Calculated properties

r²SCAN predicts that tungsten trioxide(110) (space group P2₁/c) (remark: perhaps lowered by a distortion) has a γ_surf of 0.60 J/m².
r²SCAN gives CuMg₂₃Cd₇InO₃₂(110) (space group Cm) a γ_surf of 1.21 J/m².
r²SCAN gives Fe₅Pt₄Au intermetallic (space group P4/m) a mean atomic volume of 14.1 A^3/atom.
r²SCAN+rVV10 gives Y₆Mg₃O₂N₂Se₆F₂ (space group P1̄) a G-modulus of 55 GPa and a Young's modulus E of 137 GPa.
r²SCAN predicts that Hf₈Cu₅Pb₂ intermetallic (space group Cmmm) has a mean atomic volume of 19.6 A^3/atom.
r²SCAN predicts that copper dissolved at low concentration in cobalt iron silicide (Co₂FeSi) (space group Fm3̄m) has an enthalpy of dissolution per Cu atom of -0.02 eV, a ΔH_sol(Cu) at saturation of -0.02 eV, a Cu impurity relaxation volume Ω_rel of -3.4 Å^3 and a ΔH_sol(saturation) − ΔH_sol(elemental reference) of 0.00 eV.
r²SCAN+rVV10 gives Sc₃Zr₆Al₂Ge₆Te (space group Pmmn) a compression modulus of 98 GPa.
r²SCAN predicts that FeCo₂Ga₄ intermetallic (space group I4/mmm) has a compression modulus of 133 GPa.
r²SCAN+rVV10 gives the (01-12) surface of TcHg7GeAs6P6 (space group R3) (remark: perhaps lowered by a distortion) a γ_surf of 0.35 J/m².
HSE06 with spin-orbit coupling where it matters, averaged at 300 K, over all directions predicts that magnesium zinc selenide (MgZn₃Se₄) (space group P4̄3m) (carriers: holes) has a direction-averaged hole mass from HSE06 of 0.77 m0.
HSE06 with spin-orbit coupling where it matters, averaged at 300 K, over all directions gives cadmium zinc telluride (CdZn₄Te₅) (space group P3m1) a direction-averaged hole mass from HSE06 of 0.42 m0.
r²SCAN predicts that the (110) surface of ZrMnAl intermetallic (space group Imma) has a γ_surf of 1.91 J/m².
HSE06 gives lanthanum manganese oxide (La₄Mn₃O₁₂) (space group P2₁/c) a computed electronic band gap of 3.53 eV.
r²SCAN+rVV10 gives Al2AsP (space group Pna21) a ρ_calc of 3.08 g/cc, an E_compound − E_competing phases of 8 meV/atom and a crystal binding energy relative to isolated atoms of 4.18 eV/atom.
r²SCAN gives zirconium niobium gallium germanide (ZrNbGaGe₃) (space group C2) a net spin moment of 0.00 μB per atom.
r²SCAN+rVV10 predicts that barium indium antimonide (Ba₃InSb₃) (space group Cmce) has a mean atomic volume of 40.2 A^3/atom.
r²SCAN predicts that lanthanum thorium aluminum nitride (La₁₂ThAl₃N₆) (space group P4/mmm) has a ρ_calc of 6.33 g/cc, a crystal binding energy relative to isolated atoms of 5.24 eV/atom and a density of states at the Fermi level of 0.474 per eV per atom.
r²SCAN gives HfCu₂ intermetallic (space group P6/mmm) a formation energy per atom of -0.14 eV/atom.
the study of doping limits (r²SCAN+rVV10, against HSE06's band edges) gives Mo₂TeI₂ (space group Cmcm) a VBM-referenced Fermi energy at the hole-doping limit of -0.74 eV and an n-type dopability limit below the conduction-band minimum (CBM) of 0.60 eV.
r²SCAN gives neutral Vac_Ni in Ni₃Pt₂ intermetallic (space group P1̄) a vacancy-induced change in total magnetic moment of -0.85 Bohr magnetons.
r²SCAN predicts that Ti₁₆Cu₁₁P₁₆S₈ (space group P3̄m1) has a compression modulus of 119 GPa.
GW (G₀W₀@r²SCAN) gives cubic magnesium silicide (start: r²SCAN) a computed electronic band gap of 0.77 eV. In the lab, it shows a band gap of 0.77 eV (extrapolated to 0 K).
HSE06+D3 predicts that Ba₄Cu₂MgScO₅TeSeF (space group P4/nmm) has a computed direct gap Eg^dir of 2.31 eV and a ρ_calc of 6.25 g/cc.
GGA-PBEsol gives niobium technetium silicide (NbTc₂Si) (space group P4₂/n) a formation energy per atom of -0.36 eV/atom.
r²SCAN+rVV10 gives ZnSbO3F (space group Cm) a formation energy per atom of -1.89 eV/atom.
r²SCAN predicts that CsBaBiTeO₆ (space group F4̄3m) has a net spin moment of 0.00 μB per atom.
GGA-PBEsol predicts that Cs2SnTe4 (space group Pnma) has a mean atomic volume of 39.9 A^3/atom.
r²SCAN+rVV10 predicts that rubidium perchlorate (space group P6₂22) has a ρ_calc of 2.35 g/cc, an E_compound − E_competing phases of 69 meV/atom and a crystal binding energy relative to isolated atoms of 2.96 eV/atom. In experiments on RbClO4 (Pnma), the density is 3.01 g/cm³.
r²SCAN+rVV10 gives In₂Se₂S (space group R3̄m) a net spin moment of 0.00 μB per atom.
a calculation of Eu²⁺'s light (r²SCAN+U ΔSCF and a learned potential's force constants) predicts that strontium chlorophosphate (space group P6₃/m) has a Eu²⁺ emission bandwidth at 300 K of 217 meV.
r²SCAN gives copper scandium titanium nitride (CuScTi₂N₄) (space group P3̄m1) a formation energy per atom of -1.49 eV/atom.
r²SCAN gives cobalt disilicide(001) (space group P4/mmm) a γ_surf of 1.92 J/m².